{"compound": "Ru4PdNi3Si4", "space_group": "Pm", "system": "+0.5% uniaxial strain along [010]", "method": "DFT (PBEsol)", "volume [Å³ per atom]": 12.3}
{"compound": "PSbO4", "space_group": "Cmmm", "method": "DFT (LDA)", "calculated band gap [eV]": 0.00}
{"compound": "cubic strontium titanate", "system": "lattice fixed to that of BaTiO3", "method": "PBE+U", "calculated smallest direct gap [eV]": 2.487, "experiment": "unstrained SrTiO3 (Pm-3m): smallest direct gap = 3.74 eV (photoelectrolysis quantum efficiency)"}
{"compound": "CrMoN2", "space_group": "Cm", "method": "SevenNet-l3i5 (machine-learned potential)", "lowest optical phonon at the zone centre (negative if imaginary) [cm⁻¹]": 76.45}
{"compound": "NiSe (nickel selenide)", "space_group": "P42/mmc", "system": "under uniaxial strain of -1.5% in the [001] direction", "method": "DFT (PBEsol)", "mean Fermi velocity [10⁵ m/s]": 2.398, "energy relative to the unstrained cell [meV/atom]": 0.849, "uniaxial stress, positive in tension [GPa]": -1.360}
{"compound": "bcc tungsten", "method": "DFT (PBE)", "bulk modulus [GPa]": 314, "experiment": "bulk modulus = 314.5 GPa (polycrystal, adiabatic)"}
{"compound": "ordered GaAs0.5Sb0.5", "space_group": "P3m1", "method": "PET-MAD-S 1.6 (machine-learned potential)", "formation energy [eV per atom]": -0.30}
{"compound": "Ga2Al2SbPAs2", "space_group": "Aem2", "system": "-1.5% biaxial strain in the (010) plane", "method": "DFT (LDA)", "calculated band gap [eV]": 0.50}
{"compound": "L11 NiCu", "system": "+2% biaxial strain in (0001), no Poisson relaxation", "method": "WC", "remark": "doubtful", "density of states within about 0.2 eV of the Fermi level [states/eV per atom]": 0.908}
{"compound": "GeCdZn4O6", "space_group": "R3", "method": "WC", "formation energy [eV per atom]": -1.48}
{"compound": "PtCoNiAl", "space_group": "P4mm", "system": "lattice fixed to that of TiCoNiAl", "method": "DFT (r2SCAN)", "calculated band gap [eV]": 0.00}
{"compound": "YLuAl2O6", "space_group": "P-3m1", "system": "-1% biaxial strain in the (0001) plane", "method": "DFT (PBE)", "strain normal to the (0001) plane [%]": 1.022}